Calculated properties

r2SCAN run on MnPd₁₅AsS₁₅ (P1) finished: volume = 17.6 Å³ per atom
r2SCAN run on NaCaSbO4 (P4122) finished: shear modulus = 44 GPa, Young's modulus = 112 GPa
optB86b-vdW run on CsLiO (P2₁/c) finished: volume = 19.3 Å³ per atom
RPBE run on PtAu₇ (Fm-3m), (111) facet finished: adsorption energy of H by RPBE = -0.22 eV, adsorption energy of CO by RPBE = -1.36 eV, adsorption energy of H less that of CO by RPBE = 1.14 eV
r2SCAN run on NbMn6RuAs2 (P4mm) finished: density = 7.55 g/cm³, energy above competing phases = 40 meV/atom, cohesive energy = 4.07 eV/atom, states at Fermi level = 0.56 per eV per atom
r2SCAN run on Fe₂B₃ (P6₃/mmc) finished: volume = 7.7 Å³ per atom
r2SCAN run on Ti₂GeSi₃ (Pmmn), (112) facet finished: surface energy = 1.56 J/m²
r2SCAN run on Y4Te5 (I4/m), (001) surface, slab: large finished: adsorption energy of H by r2SCAN = 0.08 eV, adsorption energy of N by r2SCAN = 0.51 eV, adsorption energy of H less that of N by r2SCAN = -0.44 eV
r2SCAN run on Re₂Pt₂N (P6₃/mmc) finished: magnetic moment = 0.00 μB per atom
r2SCAN run on Zn₂SiS₄ (C2), neutral vacancy on the zinc sublattice (V(Zn)), Zn-rich regime finished: formation energy = 2.53 eV
vdW-DF3-opt2 run on alpha-germanium selenide finished: volume = 23.3 Å³ per atom; vs experiment: volume 22.91 Å³/atom (diffraction)
HSEsol run on Be11NiSe12 (Fdd2) finished: density = 5.26 g/cm³, energy above competing phases = 461 meV/atom
r2SCAN run on Li₅Mg₂Cd₂ZnTe₅Br₅ (Pmn2₁), (110) facet finished: surface energy = 0.27 J/m²
r²SCAN+rVV10 run on tantalum carbosulfide (P3m1) finished: magnetic moment = 0.00 μB per atom
r²SCAN+rVV10 run on WMoS₄ (P-6m2) finished: magnetic moment = 0.00 μB per atom
r²SCAN+U run on LiAg₂CeF₆ (Fm-3m) finished: formation energy = -2.67 eV per atom